First-principles data

GeSi5N8 in R-3m, #166
functional: HSE06@PBE
calculated largest energy gap near the Fermi level: 3.707 eV
calculated HOMO-LUMO gap: 3.707 eV

Y3LuO6 in R3, #146
functional: PBE
calculated largest energy gap near the Fermi level: 4.515 eV
calculated HOMO-LUMO gap: 4.515 eV

spinel CdCr2O4 in Fd-3m, #227, indium atom occupying a cadmium lattice site, 1 out of 4
functional: PBE0
remark: doubtful: the moment doesn't fit the electron count, so bands are partly filled on this k-mesh
calculated largest energy gap near the Fermi level: 3.014 eV
calculated HOMO-LUMO gap: 0.000 eV
total magnetization of the cell: 24.75 μB
highest spin moment of any atom: 3.015 μB

α-Si3N4
functional: PBE
calculated largest energy gap near the Fermi level: 4.630 eV
calculated HOMO-LUMO gap: 4.630 eV
experiment: optical gap 5.6 eV (powder, diffuse reflectance edge)

GeSi2N4 in P2_1/m, #11, selenium atom occupying a nitrogen lattice site (site 3 of 4), 1 out of 16
functional: WC
calculated largest energy gap near the Fermi level: 1.362 eV
calculated HOMO-LUMO gap: 0.054 eV

HfTiO4 in P2_12_12, #18, neutral missing oxygen atom (next to 1 Hf and 2 Ti), supercell of 24 atoms
functional: HSE06
calculated largest energy gap near the Fermi level: 3.407 eV
calculated HOMO-LUMO gap: 0.905 eV
experiment: HfTiO4 (orthorhombic, Pbcn): optical gap 3.42 eV (film, annealed, indirect allowed transition, XPS Hf:Ti 0.38:0.62, optical absorption)

MgZn2Te3 in Cm, #8, neutral missing tellurium atom (site 1 of 6), supercell of 36 atoms
functional: r2SCAN+D3(BJ)
calculated largest energy gap near the Fermi level: 1.843 eV
calculated HOMO-LUMO gap: 1.843 eV

W3MoS7Se in P3m1, #156
functional: B3LYP
calculated largest energy gap near the Fermi level: 1.775 eV
calculated HOMO-LUMO gap: 1.775 eV

Al2AsP in P3m1, neutral Al-on-P antisite (site 1 of 2), 32-atom cell
functional: PBEsol
remark: doubtful: the moment doesn't fit the electron count, so bands are partly filled on this k-mesh
calculated largest energy gap near the Fermi level: 0.322 eV
calculated HOMO-LUMO gap: 0.000 eV

zircon-type LuVO4 in I4_1/amd, #141
functional: HSE06
calculated largest energy gap near the Fermi level: 4.479 eV
calculated HOMO-LUMO gap: 4.479 eV
experiment: band gap 3.76 eV (optical absorption)

Li2TaNbO6 in R3, #146, manganese atom occupying a lithium lattice site (site 1 of 2), 1 out of 8
functional: PBE0
calculated largest energy gap near the Fermi level: 3.067 eV
calculated HOMO-LUMO gap: 0.000 eV
total magnetization of the cell: 4.002 μB
highest spin moment of any atom: 4.518 μB

MgZnO2 in P4/mmm, #123
functional: PBEsol
calculated largest energy gap near the Fermi level: 1.521 eV
calculated HOMO-LUMO gap: 1.521 eV
experiment: MgZnO2 (alloy, P63mc): band gap 4.5 eV (film)

Mg2SiO4 in Fd-3m
functional: PBE
calculated largest energy gap near the Fermi level: 5.078 eV
calculated HOMO-LUMO gap: 5.078 eV
experiment: Mg2SiO4 (forsterite, Pnma): band gap 8.8 eV

GeSi3O8 in P2/m, #10
functional: HSE06@PBE
calculated largest energy gap near the Fermi level: 5.524 eV
calculated HOMO-LUMO gap: 5.524 eV

Cu2GaAlSe4 in I-4, #82
functional: LDA
calculated largest energy gap near the Fermi level: 0.414 eV
calculated HOMO-LUMO gap: 0.414 eV
experiment: CuAl0.5Ga0.5Se2 (alloy): band gap 2.21 eV (single crystal, 10 K, from A exciton series, wavelength-modulated reflectivity)

Ba2ZrSnO6 in P4/mmm
functional: rev-vdW-DF2
calculated largest energy gap near the Fermi level: 1.751 eV
calculated HOMO-LUMO gap: 1.751 eV
experiment: BaZr0.5Sn0.5O3 (alloy, Pm-3m): band gap 4.2 eV (UV-vis diffuse reflectance at room temperature)

ZnCd2SSe2 in Cm, neutral S interstitial, 30-atom cell
functional: PBEsol+D3(BJ)
calculated largest energy gap near the Fermi level: 0.579 eV
calculated HOMO-LUMO gap: 0.579 eV

HfO2 in P4_2/nmc, #137, fluorine atom occupying an oxygen lattice site, 25% F substitution
functional: HSE06
remark: doubtful
calculated largest energy gap near the Fermi level: 4.654 eV
total magnetization of the cell: 0.998 μB
highest spin moment of any atom: 0.654 μB
experiment: undoped HfO2 (phase not stated): band gap 6.0 eV

SiC in I-4m2, #119, antimony atom occupying a silicon lattice site, +0.5% biaxial strain in the (001) plane, 1/16 doping
functional: LDA
calculated largest energy gap near the Fermi level: 1.328 eV
calculated HOMO-LUMO gap: 0.000 eV
experiment: undoped SiC (4H, P63mc): band gap 3.26 eV (300 K)

HfZr2TiO8 in Pm, #6, bismuth atom occupying a titanium lattice site, 1 out of 4
functional: r2SCAN
calculated largest energy gap near the Fermi level: 1.954 eV
calculated HOMO-LUMO gap: 0.026 eV

Mg2HgS2Se in P3m1
functional: PBEsol
calculated largest energy gap near the Fermi level: 0.636 eV
calculated HOMO-LUMO gap: 0.636 eV

In4GaAl2P7 in R3m, #160, zinc atom occupying an indium lattice site (site 3 of 4), 8.33% Zn substitution
functional: PBE
calculated largest energy gap near the Fermi level: 0.647 eV
calculated HOMO-LUMO gap: 0.000 eV

WMoO6 in P4cc, #103, nitrogen atom occupying an oxygen lattice site (next to 1 W), 1 out of 24
functional: PBE
calculated largest energy gap near the Fermi level: 0.400 eV
calculated HOMO-LUMO gap: 0.000 eV

Bi4I3Br in Cm, Si substituting for Bi (site 3 of 4), 1 in 12
functional: B3LYP
remark: doubtful
calculated largest energy gap near the Fermi level: 1.167 eV